First-principles data

[r²SCAN+D3(BJ)] BiSb₃P₄S₄ (P1, #1): volume = 26.5 Å³ per atom
[revTPSS] HfO2 (P42/nmc), +2.4% biaxial strain in the (100) plane, other dimensions held: calculated lowest direct band-gap energy E_dir = 4.686 eV [lab value: unstrained HfO2 (monoclinic, P21/c): smallest direct gap = 5.61 eV (powder, 300 K, diffuse reflectance)]
[DFT-PBEsol] CsRbTeSe (P3m1, #156): formation energy per atom = -0.88 eV per atom
[DFT (LDA)] VAu (P4/nmm, #129) (remark: doubtful): lowest ω_opt(Γ) (< 0 if imaginary) = 88.86 cm-1